Simulation summary

Within r²SCAN, Na₂MgPd₂ intermetallic in I4/mmm, no. 139 is found to have an E_f of -0.32 eV/atom.

NaSr₄SiS₄ in P4̄2m, no. 111 was studied in r²SCAN, where its E_f equals -1.94 eV/atom.

ScZr₃Mn₂Al₆ intermetallic in P3m1, no. 156 was studied in r²SCAN, where its E_f equals -0.53 eV/atom.

Within r²SCAN, strontium lanthanum yttrium oxide (SrLaY₄O₈) in Pmn2₁, no. 31 is found to have an E_f of -3.59 eV/atom.

Within r2SCAN+rVV10, Ba₄GeTe₂ in I4̄2d, no. 122 is found to have an E_f of -1.48 eV/atom.

Within r²SCAN, δ-tungsten mononitride is found to have an E_f of -0.15 eV/atom. Experiment gives it a formation enthalpy of -24.5 kJ/mol (δ, WC-type, 298 K).

Within BEEF-vdW, KPO3 in P213 is found to have an E_f of -2.26 eV/atom. Measurements on KPO3 (monoclinic, P21/c) find a formation enthalpy of -1246 kJ/mol, or -2.583 eV/atom.

NaBa2Y3Ag3Te9 in Cmcm was studied in GGA-PBEsol, where its E_f equals -1.14 eV/atom.

Within r2SCAN+U, iron(II) molybdate in P2/c, no. 13 is found to have an E_f of -1.85 eV/atom. Experiment gives FeMoO4 (phase not stated) a formation enthalpy of -257.5 kcal/mol (298 K).

Within r2SCAN+rVV10, strontium zinc arsenide (SrZnAs₂) in P2₁/m, no. 11 is found to have an E_f of -0.85 eV/atom.

Within r²SCAN, Mg3NiSi4P8 in C2 is found to have an E_f of -0.42 eV/atom.

Within r2SCAN+rVV10, trivanadium pentoxide in Cmcm, no. 63 is found to have an E_f of -2.69 eV/atom. Experiment gives V3O5 (P2/c) a formation enthalpy of -465 kcal/mol (298 K).

Li4In6Se11 in C2 was studied in r2SCAN+rVV10, where its E_f equals -0.93 eV/atom.

thallium lanthanum telluride (TlLaTe₂) in R3̄m, no. 166 was studied in r2SCAN+rVV10, where its E_f equals -1.32 eV/atom.

Bi3AsS6 in P21/m was studied in HSE06+D3, where its E_f equals -0.28 eV/atom.

zirconium titanium oxide (ZrTi₃O₈) in Pca2₁, no. 29 was studied in r²SCAN, where its E_f equals -3.42 eV/atom.

Within r²SCAN, molybdenum monoboride in Pnma, no. 62 is found to have an E_f of -0.48 eV/atom. Measurements on MoB (I41/amd) find a formation enthalpy of -104 kJ/mol (at 298 K).

IrAl₂ intermetallic in Fm3̄m, no. 225 was studied in r²SCAN, where its E_f equals -0.78 eV/atom.

Ba3Nb32VO56 in Pm was studied in r²SCAN, where its E_f equals -2.72 eV/atom.

Within r2SCANh, PbLu₁₅W₇TcO₄₈ in P1, no. 1 is found to have an E_f of -3.12 eV/atom.

Within GGA-PBEsol, CsAg7Bi8F32 in I4/mmm is found to have an E_f of -1.97 eV/atom.

AlB2-type scandium diboride was studied in r²SCAN, where its E_f equals -0.90 eV/atom. Experiment gives it a formation enthalpy of -307 kJ/mol (298 K, solute-solvent drop calorimetry).

Within r²SCAN, Co₂NiSn₃ intermetallic in Cmmm, no. 65 is found to have an E_f of -0.03 eV/atom.

Within r²SCAN, Fe₁₂Rh₁₆Ga₃ intermetallic in Fm3̄m, no. 225 is found to have an E_f of -0.31 eV/atom.